Computed values

CsCu2I3 (space group Cmcm) / HSE / formation energy: -0.83 eV/atom
B2 TiOs (space group Pm-3m, no. 221) / optB88-vdW / lattice constant a: 3.091 Å; vs observed: a = 3.07 Å (CsCl type)
KSbSe2 (space group P-1, no. 2) / r²SCAN / formation energy: -0.82 eV/atom
Ca2Mg5Si8O22(OH)2 (space group C2/m) / r²SCAN (remark: of the electrons alone, at long wavelengths) / refractive index: 1.62 / birefringence: 0.0308; vs observed: refractive index = 1.622 (tremolite, at 589 nm, single value for birefringent mineral), size of the birefringence = 0.0265 (tremolite, single crystal)
Tl3CuNb2Se12 (space group P2_1/c, no. 14) / r2SCAN+rVV10 / cohesive energy: 3.70 eV per atom
RbBiGeS4 (space group P2_1/c, no. 14), r2SCAN+rVV10 optimized structure / B3LYP / calculated band gap: 2.99 eV; vs observed: RbBiGeS4 (monoclinic): band gap = 2.23 eV
γ-CuBr (space group F-43m) / AM05 / TO phonon at Γ: 135 cm⁻¹; vs observed: zone-centre TO phonon = 125 cm⁻¹ (zincblende)
Cu3Au-type HfRh3 / PBE+D3 / net magnetic moment: 0.00 μB/atom
Cs2Hg3I8 (space group Cm) / HSE06+D3 (remark: it relaxed far from the starting structure) / calculated band gap: 2.63 eV
Zn3As2 (space group P4_2/nmc, no. 137) / LAK / formation energy: -0.25 eV/atom; vs observed: formation enthalpy = -136 kJ/mol
hexagonal WC (space group P-6m2, no. 187) / PET-OMATPES (a learned potential that was trained on r2SCAN), at its own relaxed structure and not DFT's / volume: 10.5 Å³/atom; vs observed: volume = 10.32 Å³/atom (diffraction)
hexagonal InGaO3 (space group P6_3/mmc, no. 194) / rev-vdW-DF2 / formation energy: -1.84 eV/atom
PrAlO3 (space group R-3c) / GGA-PBE / static dielectric constant: 26.7; vs observed: static permittivity = 25 (approximate)
mixed-valence perovskite CsAuBr3 / HSEsol / calculated band gap: 1.22 eV; vs observed: band gap = 1.6 eV (optical measurement)
orthoferrite YFeO3 / r2SCAN+D4 (remark: with HSE06's ε∞) / highest phonon at Γ with LO-TO splitting: 694 cm⁻¹
zincblende BeTe / B3LYP / static dielectric constant: 8.0